First-principles data

In experiments on unstrained BiO2 (C2/c), the volume is 13.98 Å³/atom (diffraction).
Q: What does HSE06 give for bismuth dioxide (C2/c, monoclinic) (ε_biax = +3% in the (100) plane)?
A: The average volume per atom is 15 A^3/atom.

Q: What does GFN1-xTB (tight binding) give for ordered Ga0.25Al0.75P0.5As0.5 (C2, monoclinic)?
A: The average volume per atom is 22 A^3/atom.

Q: What does rev-vdW-DF2 give for AsSe2 (C2/m) (at 8 GPa)?
A: The average volume per atom is 20 A^3/atom.

Q: What does HSE03 give for AgBr5ClCs2Pb (I4mm, tetragonal)?
A: The average volume per atom is 35 A^3/atom.

Task: estimate the r2SCAN result for Ti3MoSi4 (Pmmm) (+3% biaxial strain in the (001) plane).
Answer: average volume per atom 15 A^3/atom

Task: estimate the MACE-MPA-0 (machine-learned potential) result for Ba2GaNbO6 (P4/mmm, tetragonal).
Answer: average volume per atom 14 A^3/atom

Q: What does r2SCAN+D3(BJ) give for Al5MgSc4 (P4/mmm, tetragonal) (ε_biax = -1.5% in the (001) plane)?
A: The average volume per atom is 19 A^3/atom.

As measured, P (Cmce) has a volume of 19.03 Å³/atom (293 K, diffraction).
Q: What does LDA give for simple cubic phosphorus?
A: The average volume per atom is 14 A^3/atom.